Cs2SeI4 in I4/mmm, -2.4% biaxial strain in the (001) plane / DFT (PBEsol) (remark: without LO-TO splitting) / highest-frequency Γ mode without LO–TO splitting 155 1/cm
BiTeF in P63mc, +2% biaxial strain in the (0001) plane, other dimensions held / r2SCAN meta-GGA (remark: without LO-TO splitting) / highest-frequency Γ mode without LO–TO splitting 204 1/cm
tetragonal ScTiAu<sub>2</sub> intermetallic in P4/mmm / r2SCAN+rVV10 / volume 18.1 Å3/atom
tetragonal RbBaAs (rubidium barium arsenide) in P4/nmm / PET-OMat-S+D3(BJ) (machine-learned potential) / E<sub>f</sub> -0.72 eV/atom
tetragonal Sc<sub>3</sub>CoAu<sub>2</sub> intermetallic in P4/mmm, keeping the Sc<sub>3</sub>CoPd<sub>2</sub> lattice / DFT (PBEsol) / lowest optical phonon frequency at Γ (imaginary shown as negative) 59.43 1/cm
tetragonal MgLa<sub>2</sub>YN (magnesium lanthanum yttrium nitride) in P4/mmm, keeping the MgLa<sub>2</sub>InN lattice / SevenNet-l3i5 (machine-learned potential) / lowest optical phonon frequency at Γ (imaginary shown as negative) -79.27 1/cm
rhombohedral Ba<sub>2</sub>ScBiO<sub>6</sub> (barium scandium bismuth oxide) in R-3, biaxial ε<sub>∥</sub> = -1%, (0001) plane / mBEEF / calculated E<sub>g</sub> 2.28 eV
In4AuSb5 in Imm2 / HSE06 hybrid DFT / E<sub>f</sub> -0.09 eV/atom
Co7Al in Fm-3m / PBEsol+SOC / net spin moment 1.26 Bohr magnetons per atom
tetragonal CdO (cadmium oxide) in I4/m / HSE06 hybrid DFT / volume 19.3 Å3/atom [experimental value: CdO (Fm-3m): volume 12.95 Å³/atom (diffraction)]
3R-GaSe / rVV10 / volume 25.6 Å3/atom [experimental value: GaSe (P63/mmc): volume 24.13 Å³/atom (diffraction)]
tetragonal Na2 Si1 Te4 Zn1 in I-4 / r2SCAN meta-GGA / direction-averaged optical dielectric constant 5.859 / long-wavelength index of refraction (isotropic average) 2.420